First-principles data

HSE06+D3(BJ) gives ordered GaTe0.25Se0.25S0.5 [Cm] (+2% biaxial strain in the (100) plane) (remark: without LO-TO splitting) a maximum zone-center phonon frequency (no LO-TO splitting) of 342 cm⁻¹.
PBEsol gives ordered GaP0.5As0.25Sb0.25 [P3m1] a Voigt–Reuss–Hill shear modulus of 38.61 GPa, a Young's modulus E in the Hill approximation of 97.31 GPa, an elastic constant C11 of 121.1 GPa, an elastic constant C12 of 48.31 GPa, an elastic constant C13 of 29.82 GPa and an elastic constant C33 of 150.8 GPa.
PBEsol+SOC gives ScRh3B2 [P6/mmm] a calculated bandgap of 0.00 eV.
LDA (VWN) gives MgZr4Ag [P4/mmm] a calculated bandgap of 0.00 eV.
PBEsol predicts that Ni3In [Pm-3m] has an average volume per atom of 12.5 Å³/atom.
HSE06 gives ZrTiPbO2 [Cmcm] (remark: doubtful: the cell isn't fully relaxed) a formation enthalpy of -2.07 eV atom⁻¹.
HSE06 gives HfNb2C2 [Immm] a calculated bandgap of 0.00 eV.
HISS gives LuCuCd [P63/mmc] an average volume per atom of 20.5 Å³/atom.
rVV10 gives Pt3SeS3Te2 [P3m1] (+1.2% biaxial strain in the (0001) plane) an electronic DOS in a window of about ±0.2 eV centered on the Fermi energy of 0.423 states/eV per atom, an elastic strain energy of 2.999 meV/atom and an average in-plane stress (σxx + σyy)/2 (tensile > 0) of 1.819 GPa.
r2SCAN gives RbNbSe3 [Cmc21] (+2% biaxial strain in the (001) plane) (remark: without LO-TO splitting) a maximum zone-center phonon frequency (no LO-TO splitting) of 325 cm⁻¹.
PBEsol gives ZnMoO4 [P21/c] (-1.5% biaxial strain in the (001) plane) an average volume per atom of 25.7 Å³/atom. In the lab, unstrained ZnMoO4 (P-1) shows a volume of 14.27 Å³/atom (diffraction).
optB88-vdW gives ordered W0.5Mo0.5Pt [Pmmm] a formation enthalpy of -0.22 eV atom⁻¹.
rSCAN predicts that Au4AgSn3 [Pmm2] (+2% uniaxial strain along [001]) has an electronic DOS in a window of about ±0.2 eV centered on the Fermi energy of 0.368 states/eV per atom.
PBEsol gives AgTlSe [Pnma] (-0.8% biaxial strain in the (010) plane) (remark: without LO-TO splitting) a maximum zone-center phonon frequency (no LO-TO splitting) of 162 cm⁻¹.
r2SCAN+rVV10 gives CuPSe [Pmn21] an electronic DOS in a window of about ±0.2 eV centered on the Fermi energy of 0.398 states/eV per atom.
PBEsol predicts that Cu2InSb2 [P-3m1] has a ρ0λ within the basal plane of 11.52 10⁻¹⁶ Ω m², a c-axis resistivity scaling figure of merit (ρ0λ) of 17.13 10⁻¹⁶ Ω m², a Poisson's ratio (Hill) of 0.343, a vL (polycrystal) of 3.530 km/s, a vt (polycrystal) of 1.725 km/s and a Debye characteristic temperature from elastic data of 207.0 K.